Simulation summary

compound	symmetry	method	computed band gap [eV]	lab value
In2GeI8	C2/m	HSE06	2.28	-
Ag<sub>2</sub>CdSnSeS<sub>3</sub>	Cm	HSE06	1.13	-
Ag<sub>2</sub>Se	Pnma	HSE06	0.28	Ag2Se (P212121): band gap = 0.2 eV (polycrystal)
3R-MoSe<sub>2</sub>	-	HSE06	1.35	MoSe2 (R3m): optical gap = 1.54 eV (nanostructure, 1 layer, photoluminescence)
VRuP<sub>2</sub>	Pmc2<sub>1</sub>	r2SCAN	0.00	-
Ge<sub>3</sub>As<sub>2</sub>Te<sub>6</sub>	R-3m	G0W0 with spin-orbit coupling	0.34	-
MgCd<sub>3</sub>Se<sub>4</sub>	P-43m	DD-RSH-CAM with spin-orbit coupling	2.50	-
Bi8Ge5SiO24	I-4	r2SCANh	4.96	-
zinc-blende GaAs	F-43m	HSE06 with spin-orbit coupling	1.33	band gap = 1.43 eV (bulk)
V<sub>3</sub>Sb<sub>4</sub>	C2/m	r2SCAN+rVV10	0.00	-
AgCdInS<sub>3</sub>	Cm	evGW0	1.44	-
CdRh<sub>2</sub>O<sub>4</sub>	Fd-3m	DD-r2SCANH with spin-orbit coupling	2.61	-